Crystal & Symmetry & System & Method & Calculated band gap [eV] & experimental value \\
\hline
ordered W$_{0.6}$Mo$_{0.4}$Si$_{2}$ & No. 69 & +3.6% shear strain between [100] and [001] & SCAN & 0.00 & - \\
YGaN$_{2}$ & No. 156 & - & GW (G₀W₀@PBE) & 1.47 & - \\
CoFe2 & Fmmm & - & AM05 & 0.00 & - \\
TlO$_{4}$Cl & No. 216 & +2.25% biaxial strain in the (110) plane, other dimensions held & HSE06@PBE & 6.12 & - \\
ordered Cd$_{0.5}$Zn$_{0.5}$In$_{2}$O$_{4}$ & No. 216 & - & revPBE & 1.27 & - \\
Cd$_{5}$HgSe$_{3}$Te$_{3}$ & No. 8 & -0.5% uniaxial strain along [100] & DFT-LDA & 0.00 & - \\
YAuCu4 & F-43m & - & DFT (PBEsol) & 0.00 & - \\
AgCuO & No. 67 & at 2.5 GPa & DFT (PBE) & 0.26 & - \\
WMo3S8 & - & sheet, +4.5% uniaxial strain along a shortest lattice vector, other dimensions held & HSE06@PBE & 1.69 & - \\
ZrW5N6 & P-31m & +0.5% uniaxial strain along [1-100] & r2SCAN meta-GGA & 0.00 & - \\
ordered In$_{0.5}$Ga$_{0.5}$S$_{0.25}$Se$_{0.75}$ & No. 156 & at 2 GPa & r2SCAN meta-GGA & 1.05 & - \\
LiNbO3-type ZnGeO3 & R3c & - & r2SCAN+D3(BJ) & 2.23 & - \\
rocksalt CsI & - & - & GLLB-SC & 7.58 & CsI (Pm-3m): optical gap 5.88 eV (9 K, three-photon spectroscopy) \\
Pd$_{3}$GaBiS$_{2}$ & No. 166 & +3% biaxial strain in the (10-10) plane, other dimensions held & DFT (PBEsol) & 0.00 & - \\
GaInBN$_{3}$ & No. 156 & - & PBE0 & 2.53 & - \\
LaPt$_{2}$GePb & No. 25 & - & DFT-LDA & 0.00 & - \\